DFT results

Compound  Symmetry  Case  Method  Result  experiment
β-barium orthotitanate(010) slab  -  -  DFT (r2SCAN)  surface energy 0.67 J/m²  -
SrCuSn2  Cmcm, no. 63  -  DFT (r2SCAN)  density 6.33 g/cm³; energy above competing phases -6 meV/atom; cohesive energy 3.50 eV/atom; states at Fermi level 0.33 per eV per atom  -
InAl2N3(010) slab  Cmc21, no. 36  -  DFT (r2SCAN)  ionization potential 5.54 eV  -
Ti7Bi  Cmmm, no. 65  -  r2SCAN+rVV10  density 6.22 g/cm³; energy above competing phases 55 meV/atom; cohesive energy 4.67 eV/atom; states at Fermi level 0.90 per eV per atom  -
Ti4Zn3Al  Pmmm, no. 47  -  r2SCAN+rVV10  shear modulus 69 GPa; Young's modulus 174 GPa  -
Cu2HgSnSe3S  Cm, no. 8  F_i  the study of a defect (r2SCAN, against HSE06's band edges)  defect's formation energy in mid-gap, under the growth that favours it 1.38 eV; interstitial's formation energy in mid-gap, from its element -1.96 eV  -
Gd3Ta12SbO36  Cm, no. 8  -  DFT (r2SCAN)  density 8.38 g/cm³; energy above competing phases 15 meV/atom; cohesive energy 7.24 eV/atom  -
Cu3NbTe4  I-42m, no. 121  V_Cu^{×}  DFT (r2SCAN)  change of the net moment by a vacancy 0.00 μB  -
KSnTe2  I4/mcm, no. 140  -  r2SCAN+rVV10  density 5.02 g/cm³; energy above competing phases 35 meV/atom; cohesive energy 3.01 eV/atom; states at Fermi level 0.25 per eV per atom  -
yttrium disilicate  P21/m, no. 11  -  r2SCAN+rVV10  volume 12.7 Å³ per atom  volume = 12.79 Å³/atom (diffraction)
K3BiO4  P-1, no. 2  -  G₀W₀@r2SCAN  calculated band gap by G0W0 3.75 eV  -
CaCu3Se3  R-3, no. 148  -  DFT (r2SCAN)  volume 20.2 Å³ per atom  -